Simulation summary

| crystal | symmetry | system | method | remark | result | lab value |
|---|---|---|---|---|---|---|
| BFeNi | #46 | - | PBEsol | - | volume 8.7 Å³ per atom | - |
| Cd2HgSeTe2 | #36 | (010)-oriented surface, 11.7 Å thick film | r2SCAN | - | ionization potential 5.55 eV | - |
| Ga5Ti4V | #123 | (110)-oriented surface, 7.7 Å thick film | PBEsol | - | surface energy 1.67 J/m² | - |
| ordered Cd0.75Zn0.25Te | #6 | In_Cd (site 1 of 3), on 1 of 12 sublattice sites | HSE06 | doubtful | substitution energy 1.28 eV | - |
| Fe2IrRh6 | #12 | - | MACE-MPA-0 (machine-learned potential) | - | volume 13.8 Å³ per atom | - |
| Al2La2Pd | #12 | - | OFR2 | doubtful: it includes the strain energy of another functional's geometry | energy of formation -0.61 eV per atom | - |
| CHf2Mo4N5 | #5 | - | r2SCAN | - | lattice constant a 8.798 Å; lattice constant b 5.088 Å; lattice constant c 6.441 Å | - |
| K2PdSSe | Cm | - | MACE-MPA-0+D3(BJ) (machine-learned potential) | - | shear modulus (Hill average) 16.55 GPa; Young's modulus (Hill average) 42.62 GPa; highest zone-centre vibration of the computed cell 316.9 cm⁻¹; Poisson's ratio (Hill average) 0.288; longitudinal speed of sound in a polycrystal 3.744 km/s; transverse speed of sound in a polycrystal 2.043 km/s | - |
| AlNb2Ta | #123 | (110)-oriented surface, 9.5 Å thick film | optPBE-vdW | doubtful: it includes the strain energy of another functional's geometry | surface energy 2.17 J/m² | - |
| AgAlS2 (silver aluminum disulfide) | #156 | - | evGW@r²SCAN | - | calculated widest gap near the Fermi level 3.058 eV; calculated gap between filled and empty levels 3.058 eV | AgAlS2 (I-42d): band gap = 3.13 eV (single crystal, room-temperature gap) |
| MoO2Cl2 (molybdenum dioxydichloride) | #26 | free-standing 2D crystal, number of layers: 1 | mTASK | - | electron affinity 5.67 eV | - |
| SnSi11 | Pm | - | r2SCAN | - | calculated widest gap near the Fermi level 0.445 eV; calculated gap between filled and empty levels 0.445 eV | - |
| HfCoSi2 | Cmcm | - | r²SCAN+rVV10 | - | volume 14.1 Å³ per atom | - |
| Ni3Si4Ti2 | #64 | - | PET-OMat-S (machine-learned potential) | - | volume 12.7 Å³ per atom | - |
| AlCu6Zn5 | #65 | (010)-oriented surface, 12.6 Å thick film | SOGGA | - | density of states within about 0.2 eV of the Fermi level 0.296 states/eV per atom | - |
| Ba2LiO6Os | #225 | - | AM05 | - | density of states within about 0.4 eV of the Fermi level 0.542 states/eV per atom | - |
| ordered RbCl0.8I0.2 | #139 | - | vdW-DF-cx | doubtful: it includes the strain energy of another functional's geometry | energy of formation -2.02 eV per atom | - |
| CoMo3 | #223 | Pd_Co, on 1 of 8 sublattice sites | r2SCAN | - | density of states within about 0.4 eV of the Fermi level 0.874 states/eV per atom; spin polarisation near the Fermi level -16.62 %; net spin moment of the cell 15.59 μB; largest spin moment on one atom 1.712 μB | - |
| BaNiO5Y2 | #71 | (100)-oriented surface, 5.6 Å thick film | r2SCAN | not the ground state; doubtful: two programs disagree under PBEsol | calculated band gap 1.87 eV | bulk BaNiO5Y2 (Immm): band gap = 2.3 eV (photoemission and inverse photoemission) |
| AsAuC2Mn4 | #187 | - | r2SCAN | - | energy of formation -0.11 eV per atom | - |
| In2PAs | Pmm2 | neutral In vacancy (site 2 of 5), 32-atom cell | r2SCAN | doubtful: the moment doesn't fit the electron count, so bands are partly filled on this k-mesh | net spin moment of the cell 1.747 μB; largest spin moment on one atom 0.233 μB | - |
| CuMg4O5 | #139 | (110)-oriented surface, 8.4 Å thick film | r²SCAN+D4 | - | work function 3.46 eV | - |
| Hf2S3SnTe5Ti | #6 | - | SOGGA | - | density of states within about 0.4 eV of the Fermi level 0.357 states/eV per atom | - |
| Au2In3P4Sb | #8 | - | r2SCAN | - | density 7.828 g/cm³; mean distance to the nearest neighbour 2.606 Å; lattice constant a 12.87 Å; lattice constant b 3.839 Å; lattice constant c 9.641 Å; β of the conventional cell 118.8 ° | - |